According to HSE, Mg2SiTe3Se (Cm, no. 8) has a calculated band gap of 2.6 eV. According to GGA-PBEsol, ZrVSn (P4/nmm) (on the lattice of ZrTiSn) has a resistivity from phonons at 300 K (in the basal plane) of 56.12 μΩ cm, a resistivity from phonons at 300 K (along c) of 110.0 μΩ cm, an electron-phonon coupling constant λ of 0.471 and an electrons' mean free path at 300 K of 3.338 nm. According to HSE, ordered ScAl0.5Ga0.5 (Fm-3m, no. 225) has an elastic constant C44 of 86.95 GPa and a Poisson's ratio (Hill average) of 0.275. According to PET-OMat-S (machine-learned potential), Nb2WB6 (R-3m) (remark: without LO-TO splitting) has a highest zone-center phonon frequency of 815 cm⁻¹. According to HSE, Rh3Pt3Au2Zn4 (I4/mmm, no. 139) (-0.8% uniaxial strain parallel to [001]) has a calculated band gap of 0.0 eV. At the PET-OMAD-S (machine-learned potential) level, Sc3GeTe2 (P-3m1, no. 164) shows a lowest optical phonon at the zone centre (negative if imaginary) of 98.42 cm⁻¹. At the r²SCAN level, η-AuSn4 (Ccce, no. 68) (biaxial ε_∥ = +0.8%, (010) plane) shows a lattice constant a of 6.542 Å, a lattice constant b of 11.91 Å, a lattice constant c of 6.586 Å, a density of 8.693 g/cm³, a mean distance to the nearest neighbour of 2.900 Å and a shortest distance from Sn to its first shell of neighbours of 2.900 Å. When AuSn4 (Ccce) is measured, a = 6.516 Å (298 K, Bond X-ray diffractometry, on the paper's own axes). When unstrained AuSn4 (η, PtSn4 type, Aea2) is measured, the density is 9.2 g/cm³. At the HSE level, SrSnSeTe (Pmm2, no. 25) shows a formation energy of -1.2 eV per atom. At the GGA-PBEsol level, Mg3Hf5ZrIn3 (P-1, no. 2) shows a formation energy of -0.1 eV per atom. At the HISS level, GaAl3As2PSb (Pm, no. 6) shows a bulk modulus of 76 GPa. At the BEEF-vdW level, Rb6Au4BrCl (I4/mmm, no. 139) shows a hole mass (harmonic mean over directions) of 0.413 m_e, a shear modulus (Hill average) of 7.01 GPa, a Young's modulus (Hill average) of 17.70 GPa, an elastic constant C11 of 21.26 GPa and an elastic constant C12 of 9.65 GPa. At the r²SCAN level, ordered Ba0.75Sr0.25 (Cmmm, no. 65) (remark: doubtful) shows a mean Fermi velocity of 2.830 10⁵ m/s.